Calculated properties

[GGA-PBEsol] intermetallic Fe2CoNi in I-4m2, No. 119, -1.2% strain applied along the [110] axis: cell volume per atom = 10.8 Å³ per atom
[EAM (force field)] face-centered cubic Pd: cell volume per atom = 14.7 Å³ per atom [experimental value: volume 14.71 Å³/atom (diffraction)]
[PET-OMAD-S (machine-learned potential)] tungsten molybdenum nitride W5MoN6 in Imm2, No. 44: G_Hill = 115.9 GPa, aggregate Young's modulus Y (VRH) = 313.4 GPa, Poisson's ratio from the Hill-averaged bulk and shear moduli = 0.352, polycrystalline longitudinal elastic wave velocity vl = 5.802 km s⁻¹, aggregate shear-wave velocity VS = 2.769 km s⁻¹, Debye temperature derived from elastic moduli = 429.4 K
[optB86b-vdW] intermetallic Pt2Al3 in P-3m1, No. 164, (0001) in-plane biaxial strain of -2.4%: density of states within about 0.2 eV of the Fermi energy = 0.171 states/eV per atom, E(ε) − E(0) = 16.09 meV atom⁻¹, mean biaxial stress (tension positive) = -6.974 GPa
[MACE-MPA-0 (machine-learned potential)] MgSiAs2 in P3m1, No. 156: ΔHf = -0.16 eV per atom
[GFN1-xTB (tight binding)] ordered W0.75Mo0.25S2 in P-6m2, No. 187, +1% uniaxial deformation along [1-100], cell otherwise fixed: min. optical phonon freq. at Γ (imag. as negative) = 14.65 cm^-1
[LDA] vanadium tantalum niobium oxide V2TaNbO8 in C2/m, No. 12, (100) in-plane biaxial strain of -1.5%: lattice parameter a = 9.466 angstrom, b-axis length = 5.788 angstrom, c = 4.573 angstrom, volumetric mass density = 6.678 g/cm3, mean nearest-neighbour (NN) spacing = 1.946 angstrom, shortest O nearest-neighbour distance = 1.935 angstrom
[MACE-MPA-0 (machine-learned potential)] LaFe2P2 in I4/mmm, -1.6% biaxial strain in the (001) plane: E(ε) − E(0) = 5.451 meV atom⁻¹, mean biaxial stress (tension positive) = -3.412 GPa
[PBE+U] potassium manganese nickel fluoride K4MnNi3F12 in R-3m, No. 166: cell volume per atom = 14.8 Å³ per atom
[GGA-PBE] alpha-quartz GeO2, (10-10) in-plane biaxial strain of +2% (remark: doubtful): harmonic mean of the directional hole effective masses = 8.312 mₑ
[RPBE+U] tin zinc oxide SnZnO2 in P3m1, No. 156: me* = 0.63 mₑ
[GGA-PBEsol] K2BiCPO7 in P21/m, No. 11, +3% strain applied along the [100] axis: lattice parameter a = 6.029 angstrom, b-axis length = 7.074 angstrom, c = 9.681 angstrom, volumetric mass density = 3.557 g/cm3, mean nearest-neighbour (NN) spacing = 1.700 angstrom, shortest C nearest-neighbour distance = 1.249 angstrom
[GGA-PBEsol] zincblende SiC, (111) in-plane biaxial strain of +2%: min. optical phonon freq. at Γ (imag. as negative) = 747.8 cm^-1, mean high-frequency relative permittivity = 7.154, long-wavelength refractive index n∞ averaged over polarisation directions = 2.675, birefringence Δn (ne − no) = -0.036 [experimental value: unstrained SiC (3C, F-43m): electronic permittivity 6.52 (300 K), refractive index 2.55 (300 K, infrared); unstrained SiC (moissanite, P63mc): size of the birefringence 0.043 (synthetic)]
[GGA-PBEsol] cubic perovskite BaZrO3: volumetric mass density = 6.277 g/cm3, mean nearest-neighbour (NN) spacing = 2.264 angstrom, lattice parameter a = 4.182 angstrom, mean Ba-site bond distance (CN = 12) = 2.957 angstrom [experimental value: density 6.26 g/cm³ (cubic, theoretical density), a = 4.193 Å (cubic perovskite)]
[GGA-PBEsol] hafnium tin oxide HfSnO4 in Cmmm, No. 65, +1.2% strain applied along the [001] axis: calculated lowest direct band-gap energy E_dir = 2.238 eV
[CHGNet 0.3.0 (machine-learned potential)] B2 LaHg, (001) biaxial strain, ε∥ = +3%, ε⊥ = 0: E(ε) − E(0) = 15.09 meV atom⁻¹, mean biaxial stress (tension positive) = 2.616 GPa
[GGA-PBE] lead cadmium sulfide PbCdS2 in P4/mmm, No. 123, at a pressure of 6 GPa: volumetric change = -8.195 %
[r²SCAN] Hf3Nb3C2N4 in C2/m, No. 12: cell volume per atom = 11.4 Å³ per atom
[PBE+D3(BJ)] Mo3ReS4Se4 in P-6m2, No. 187, (0001) in-plane biaxial strain of -1%: magnetic moment per atom = 0.04 μB/atom
[SevenNet-l3i5 (machine-learned potential)] HFeO2 in Pmn21, No. 31, (001) in-plane biaxial strain of +0.8%: cell volume per atom = 8.7 Å³ per atom [experimental value: unstrained HFeO2 (Cmc21): volume 9.31 Å³/atom (diffraction)]
[GGA-PBE] scandium aluminum oxide ScAlO3 in C2/m, No. 12, (001) in-plane biaxial strain of -0.75% (remark: doubtful): me* = 1.41 mₑ
[GGA-PBE] lithium gallium sulfide LiGaS2 in P-3m1, No. 164, (0001) in-plane biaxial strain of -3%: E(ε) − E(0) = 18.68 meV atom⁻¹, mean biaxial stress (tension positive) = -6.024 GPa
[LDA] ordered WSe0.75Te1.25 in Pm, No. 6: density of states within about 0.4 eV of the Fermi energy = 0.269 states/eV per atom
[GGA-PBEsol] GeSi2N4 in P21/m: calculated lowest direct band-gap energy E_dir = 3.573 eV
[optB86b-vdW] lanthanum ruthenium silicide LaRu3Si2 in P6/mmm, No. 191, (0001) in-plane biaxial strain of +4.5%: density of states within about 0.2 eV of the Fermi energy = 0.526 states/eV per atom, E(ε) − E(0) = 11.76 meV atom⁻¹, mean biaxial stress (tension positive) = 0.979 GPa
[PET-OMat-S (machine-learned potential)] CsNaGeAs2 in Ima2, No. 46: min. optical phonon freq. at Γ (imag. as negative) = -38.07 cm^-1
[GGA-PBEsol] tin lead hafnium oxide SnPbHf2O6 in Amm2, No. 38: cell volume per atom = 13.8 Å³ per atom
[HSE] SnGeSb4Te8, isolated sheet: calculated VBM–CBM gap = 0.81 eV
[GFN1-xTB (tight binding)] platinum molybdenum sulfide PtMoS4 in P-3m1, No. 164 (remark: doubtful: it relaxed to a cell whose proportions differ from the given one's by over 8%): min. optical phonon freq. at Γ (imag. as negative) = 11.01 cm^-1
[r²SCAN] Hf4S5TeSe2 in Cm, No. 8: mean Hf-site bond distance (CN = 6) = 2.625 angstrom
[GW (G0W0@PBEsol)] ordered CdS0.25Se0.75 in P3m1, No. 156: calculated lowest direct band-gap energy E_dir = 1.215 eV
[GGA-PBEsol] Zn3SeTe2 in I-4m2, No. 119 (remark: without LO-TO splitting): maximum zone-center phonon frequency (no LO-TO splitting) = 207 cm^-1